Heusler HfCo2Sn (space group Fm-3m); MACE-MPA-0 (machine-learned potential); volume per atom: 14.9 Å3/atom [measured: volume 15.03 Å³/atom (diffraction)]
calcium magnesium yttrium oxide CaMgY4O8 (space group Amm2, no. 38); DFT (PBEsol); me*: 0.89 m_0
Hf3TiC2Si2 (space group P3m1, no. 156); PET-OMat-S (machine-learned potential); arithmetic mean of the Voigt and Reuss shear moduli: 96.30 GPa; Hill Young's modulus EH: 240.3 GPa; elastic tensor component C11: 256.1 GPa; elastic tensor component C12: 90.91 GPa; elastic tensor component C13: 109.7 GPa; elastic tensor component C33: 302.5 GPa
cadmium manganese chloride Cd2MnCl6 (space group P-31m, no. 162); optPBE-vdW; highest zone-center phonon frequency of the computed cell: 222.2 1/cm; largest local magnetic moment (spin contribution): 4.453 μB